First-principles data

Calculations on SrMnWO6 (P312) with GW (G₀W₀@HSE06) yield a calculated electronic band gap of 4.35 eV.

With rSCAN, we obtain for Nb3TaAsP3 (Cm) a calculated electronic band gap of 0.00 eV.

Calculations on AlFe2B2 MAB phase with TM yield a calculated electronic band gap of 0.00 eV. When AlFe2B2 (Cmmm) is measured, the band gap is 0 eV (metallic, no gap).

Calculations on MoIn2O6 (I-42m) with r²SCAN yield a calculated electronic band gap of 2.61 eV.